Calculated properties

HfGeO4 (hafnium germanate) [No. 125]
functional: DFT (PBEsol)
remark: doubtful
hole effective mass mh* harmonically averaged over directions: 2.414 m_e
polycrystalline shear modulus in the Voigt-Reuss-Hill approximation: 73.21 GPa
isotropic Poisson ratio (VRH): 0.365
longitudinal acoustic velocity (polycrystalline average): 6.346 km s⁻¹
polycrystalline transverse sound velocity: 2.926 km s⁻¹
Debye temperature (elastic): 452.6 K

MoTe2 (molybdenum ditelluride), nanosheet, +1% biaxial strain in its plane
functional: DFT-LDA
hole effective mass mh* harmonically averaged over directions: 0.648 m_e
E(ε) − E(0): 2.548 meV per atom
average in-plane stress σ2D (+ tensile, − compressive): 1.127 N/m

Ga4Al4As7Sb [Pm], -2% uniaxial strain along [001]
functional: PBE+D4
hole effective mass mh* harmonically averaged over directions: 0.151 m_e

Mo2 S3 Se1 [No. 156], -3% biaxial strain in the (0001) plane
functional: PBE+D3(BJ)
hole effective mass mh* harmonically averaged over directions: 1.025 m_e
E(ε) − E(0): 29.38 meV per atom
average in-plane normal stress (+ tensile, − compressive): -8.995 GPa

Na2O (sodium oxide) [No. 224], on the lattice of Ag2O
functional: WC
remark: doubtful
hole effective mass mh* harmonically averaged over directions: 0.823 m_e

delta-gallium selenide [No. 186], +1% uniaxial strain along [11-20], other dimensions held
functional: r2SCAN+D3(BJ)
hole effective mass mh* harmonically averaged over directions: 0.305 m_e
E(ε) − E(0): 0.683 meV per atom
uniaxial stress (+ tensile, − compressive): 1.018 GPa
observed: GaSe (P63mc): hole mass 2.16 m_e (film, 1 layer, in the basal plane, room-temperature ARPES)

tetragonal lead titanate, +0.8% biaxial strain in the (110) plane
functional: DFT (PBEsol)
hole effective mass mh* harmonically averaged over directions: 0.492 m_e
E(ε) − E(0): 0.903 meV per atom
average in-plane normal stress (+ tensile, − compressive): 1.488 GPa

Ge1 Hf2 O6 Sn1, nanosheet
functional: DFT (PBEsol)
hole effective mass mh* harmonically averaged over directions: 1.389 m_e

HfZr3S8 (hafnium zirconium sulfide) [No. 215]
functional: DFT-LDA
remark: doubtful
hole effective mass mh* harmonically averaged over directions: 0.558 m_e

Ag3BO3 (silver orthoborate) [No. 167], +0.75% biaxial strain in the (0001) plane
functional: DFT (PBE)
remark: doubtful
hole effective mass mh* harmonically averaged over directions: 3.017 m_e

Ge7SeTe6 [R3]
functional: r2SCAN meta-GGA
hole effective mass mh* harmonically averaged over directions: 0.208 m_e

GeSi5N8 [Pm]
functional: DFT (PBE)
hole effective mass mh* harmonically averaged over directions: 1.108 m_e